Calculated properties

Cu<sub>2</sub>MoO<sub>4</sub>(SeO<sub>3</sub>) [No. 14] / r2SCAN+U+rVV10 / net magnetization 0.0 μ_B/atom
Na<sub>2</sub>BaGeO<sub>4</sub>(101) slab [No. 121] / DFT (r2SCAN) (remark: may be polar) / surface energy 1.6 J/m²
TmNiB<sub>4</sub> [No. 55] / DFT (r2SCAN) / volume per atom 9 Å^3/atom
GeSiSe3 [P21/c] / r2SCAN+D4 / mass per unit volume 4.12 g/cm^3 / ΔE vs. competing phases 34 meV atom⁻¹
Ni2GaS3 [Cc] / DFT (r2SCAN) / enthalpy of formation -0.6 eV atom⁻¹
ScAlCO [No. 166] / DFT (r2SCAN) / volume per atom 12 Å^3/atom [experiment: volume = 11.55 Å³/atom (293 K, diffraction)]
hcp Sc [No. 194], spin-paired calculation / r2SCAN+rVV10 / mass per unit volume 3.03 g/cm^3 / atomisation energy per atom 4.18 eV atom⁻¹ / N(E<sub>F</sub>) 2.025 per eV per atom [experiment: Sc (P63/mmc): cohesive energy = 3.9 eV per atom (sublimation enthalpy); Sc (hex, P63/mmc): density = 2.99 g/cm³]
Hf<sub>2</sub>Te<sub>3</sub> [No. 148], interstitial copper / r2SCAN+rVV10 / binding energy of an extra copper atom to the host lattice -1.16 eV / lattice volume expansion due to a single copper interstitial 8.2 Å3 / change in total cell magnetisation on addition of one copper atom 0.00 μB
perovskite PrRhO<sub>3</sub> / hybrid DFT (HSE06) (remark: 4f levels left out) / calculated band gap 2.2 eV
Fe<sub>3</sub>GaSi<sub>2</sub> [No. 123] / DFT (r2SCAN) / average energy of a set of vacancies 0.80 eV
SrAu<sub>2</sub>SiSe<sub>4</sub> [No. 23] / r2SCAN+rVV10 / calculated band gap 0.9 eV
MnSnI<sub>4</sub> [No. 13] / r2SCAN+rVV10 / calculated band gap 2.3 eV
Bi<sub>3</sub>OSe<sub>3</sub>(11-22) slab [No. 176] / r2SCAN+rVV10 / E<sub>vac</sub> − E<sub>F</sub> 4.1 eV
Mg<sub>23</sub>Zn<sub>8</sub>WTe<sub>32</sub> [No. 111] / r2SCAN+rVV10 / enthalpy of formation -0.8 eV atom⁻¹
V<sub>5</sub>Mn<sub>4</sub>Os [No. 123] / DFT (r2SCAN) / Wulff shape elongation 1 / degree of flatness of the equilibrium particle shape 1.06 / weighted surface energy γ̄ (Wulff shape) 2.43 J/m² / nanoparticle formation energy (size 5 nm) 0.002 eV atom⁻¹ / sphericity of the equilibrium crystal shape 0.95
Mg<sub>2</sub>Pt<sub>2</sub>Ga(103) slab [No. 71] / DFT (r2SCAN) / surface energy 1.2 J/m²
ScRuIn [No. 189] / DFT (r2SCAN) / volume per atom 19 Å^3/atom
Cu2SnSeS2 [Imm2] / r2SCAN+rVV10 / bulk modulus 74 GPa
NbPd<sub>9</sub>Cd<sub>2</sub> [No. 123] / DFT (r2SCAN) / mass per unit volume 11.24 g/cm^3 / atomisation energy per atom 4.14 eV atom⁻¹ / N(E<sub>F</sub>) 0.478 per eV per atom
VGa<sub>15</sub>Bi<sub>8</sub>P<sub>8</sub> [No. 5] / r2SCAN+rVV10 / net magnetization 0.0 μ_B/atom
Rb<sub>2</sub>PbO<sub>2</sub>(010) slab [No. 2] / r2SCAN+rVV10 / surface energy 0.3 J/m²
CaCu<sub>2</sub>S<sub>2</sub> [No. 164] / DFT (r2SCAN) / mass per unit volume 4.49 g/cm^3 / ΔE vs. competing phases 17 meV atom⁻¹ / atomisation energy per atom 4.26 eV atom⁻¹
Mn7ZnN2 [P4/mmm], (001) surface / RPBE / adsorption energy of intact H<sub>2</sub> (RPBE) -0.16 eV
γ-brass Au<sub>5</sub>Cd<sub>8</sub> / DFT (r2SCAN) / mass per unit volume 12.51 g/cm^3 / ΔE vs. competing phases 48 meV atom⁻¹ / atomisation energy per atom 2.14 eV atom⁻¹ / N(E<sub>F</sub>) 0.14 per eV per atom